DFT results

Compound & Symmetry & System & Theory & Remark & Volume [Å³/atom] & measured \\
\hline
SnSe2 & #194 & - & rVV10 & - & 26.5 & SnSe2 (P-3m1): volume 25.64 Å³/atom (diffraction) \\
SrZnOTe & #186 & biaxial ε_∥ = +0.75%, (10-10) plane & DFT (PBEsol) & - & 23.0 & - \\
CaAuO2 & #12 & - & HSE06 hybrid DFT & - & 14.2 & - \\
Zr3S4Te2 & #164 & - & rVV10 & - & 25.8 & - \\
Ga2O3 & #160 & - & DFT (PBEsol) & - & 10.3 & Ga2O3 (C2/m): volume 10.44 Å³/atom (273 K, diffraction) \\
Pd5Sn & C2/m & -1.5% biaxial strain in the (010) plane & PET-OMat-S (machine-learned potential) & - & 15.8 & - \\
Sc2AsTe & #194 & biaxial ε_∥ = -3%, (0001) plane & HSE06 hybrid DFT & - & 21.8 & - \\
Sc2O2S & #164 & - & SevenNet-0 (machine-learned potential) & - & 13.7 & Sc2O2S (P63/mmc): volume 13.43 Å³/atom (diffraction) \\
Ca2MgNAs & #123 & - & revPBE0 & doubtful: the cell isn't fully relaxed & 19.5 & - \\
Co3IrGeSi3 & #146 & - & HSE06 hybrid DFT & - & 11.5 & - \\
Hf2ZnN & #166 & biaxial ε_∥ = -1.2%, (0001) plane & DFT (PBEsol) & - & 14.9 & - \\
In2AlNAs2 & #156 & - & r2SCAN meta-GGA & - & 22.0 & - \\